DFT results

HSE06 hybrid DFT predicts that tetragonal MgHg2ZnTe4 (P-4m2, tetragonal) (uniaxial strain ∥ [001]: +1%) has a volume per atom of 33 Å^3/atom.
PET-OMat-S (machine-learned potential) gives monoclinic LiSeAsTe (Cm, monoclinic) a volume per atom of 25 Å^3/atom.
DFT (PBEsol) predicts that tetragonal HfTiAg (I4mm, tetragonal) has a volume per atom of 18 Å^3/atom.
DFT (PBEsol) gives orthorhombic Ba2SO (Pmma, orthorhombic) (P2/m-ordered, unlike-pair fraction 50%) a volume per atom of 25 Å^3/atom.
r2SCAN meta-GGA predicts that orthorhombic BaTiSb2 (Cmcm, orthorhombic) has a volume per atom of 32 Å^3/atom.
Experimentally, LaCN2Cl (P21/m) has a volume of 15.92 Å³/atom (diffraction). DFT (PBEsol) gives LaCN2Cl (P21/m) a volume per atom of 16 Å^3/atom.
In the lab, unstrained La2Cu2O5 (Pbam) shows a volume of 12.52 Å³/atom (296 K, diffraction). HSE06 hybrid DFT gives orthorhombic La2Cu2O5 (Pbam, orthorhombic) (biaxial ε∥ = -0.8%, (100) plane) a volume per atom of 12 Å^3/atom.
DFT (PBEsol) predicts that tetragonal Pb2Cd3SeTe4 (I4mm, tetragonal) has a volume per atom of 29 Å^3/atom.
DFT (PBEsol) gives BaSr4Mg (Amm2) a volume per atom of 47 Å^3/atom.
PET-OMat-S (machine-learned potential) predicts that tetragonal NbIr2Al3 (P4/mmm, tetragonal) has a volume per atom of 15 Å^3/atom.
DFT-LDA predicts that cubic Ti3Sn (Pm-3m, cubic) has a volume per atom of 17 Å^3/atom.
PET-OMat-S (machine-learned potential) gives tetragonal VHfS4 (I-4, tetragonal) a volume per atom of 28 Å^3/atom.